Within mBEEF, tetragonal TaNb2Bi3 (space group #109) is found to have a volume of 22.2 Å³ per atom.
As measured, unstrained MgAl2O4 (Fd-3m) has a volume of 9.42 Å³/atom (diffraction). MgAl2O4 spinel (space group Fd-3m) (-1.6% biaxial strain in the (111) plane) was studied in DFT (PBEsol), where its volume equals 9.3 Å³ per atom.
Within PET-OMAD-S (machine-learned potential), half-Heusler ScPtSb is found to have a volume of 21.0 Å³ per atom.
orthorhombic WCo2B4 (space group #71) was studied in r2SCAN meta-GGA, where its volume equals 8.1 Å³ per atom.
KAlSnO4 (space group I-4) was studied in HSE06 hybrid DFT, where its volume equals 18.0 Å³ per atom.
tetragonal Mg2NbPd3 (space group #123) (+2% biaxial strain in the (100) plane) was studied in DFT (PBEsol), where its volume equals 15.9 Å³ per atom.
Experimentally, BAs (F-43m) at ambient pressure has a volume of 13.63 Å³/atom (diffraction). Within PET-OMAD-S (machine-learned potential), cubic BAs (space group F-43m) (at 3 GPa) is found to have a volume of 13.3 Å³ per atom.
Within HSE06 hybrid DFT, orthorhombic Zr4PdAu (space group #65) is found to have a volume of 20.6 Å³ per atom.
Within r2SCAN meta-GGA, orthorhombic ordered BaPtZn0.25Cd0.75 (space group #44) is found to have a volume of 28.1 Å³ per atom.
In experiments on unstrained AgAlO2 (P63/mmc), the volume is 11.09 Å³/atom (diffraction). delafossite AgAlO2 (space group R-3m) (-0.8% biaxial strain in the (0001) plane) was studied in PET-MAD-S 1.6+D3(BJ) (machine-learned potential), where its volume equals 10.7 Å³ per atom.
orthorhombic La3YBi4 (space group #65) was studied in HSE06 hybrid DFT, where its volume equals 35.2 Å³ per atom.
tetragonal TiZnRhGa (space group #119) was studied in r2SCAN+SOC, where its volume equals 14.2 Å³ per atom.
Within r2SCAN+D3(BJ)-ATM, hexagonal Zr3NbC2N2 (space group #187) is found to have a volume of 12.0 Å³ per atom.
Within HSE06 hybrid DFT, tetragonal RhCu2In (space group #123) (-1.2% uniaxial strain along [001]) is found to have a volume of 14.3 Å³ per atom.
ilmenite-type ZnTiO3 (space group R-3) (+0.75% uniaxial strain along [0001]) was studied in r2SCAN meta-GGA, where its volume equals 10.3 Å³ per atom.
Within TM, TaAl (space group P213) is found to have a volume of 16.9 Å³ per atom.
Within SevenNet-0 (machine-learned potential), tetragonal YInV2O8 (space group #82) is found to have a volume of 11.9 Å³ per atom.
Within PET-OMat-S (machine-learned potential), Ti3Ru3Ir2RhAl3 (space group Imm2) is found to have a volume of 14.1 Å³ per atom.
orthorhombic ordered Ge0.8Sn0.2S0.6Se0.4 (space group #44) was studied in HISS (remark: doubtful: it relaxed to a cell whose proportions differ from the given one's by over 8%), where its volume equals 23.0 Å³ per atom.
tetragonal ScMnAsO (space group #129) was studied in optB88-vdW, where its volume equals 14.2 Å³ per atom.
Within DFT (PBEsol), rock-salt BaO is found to have a volume of 20.7 Å³ per atom.
triclinic ordered Ba0.5Sr0.5Zn0.5Cd1.5AlSi (space group #1) was studied in DFT (PBEsol), where its volume equals 22.3 Å³ per atom.
cubic LiScAuTl (space group #216) was studied in AM05, where its volume equals 18.2 Å³ per atom.
monoclinic Ag2ThAu2Se4 (space group #12) was studied in DFT (PBEsol), where its volume equals 21.6 Å³ per atom.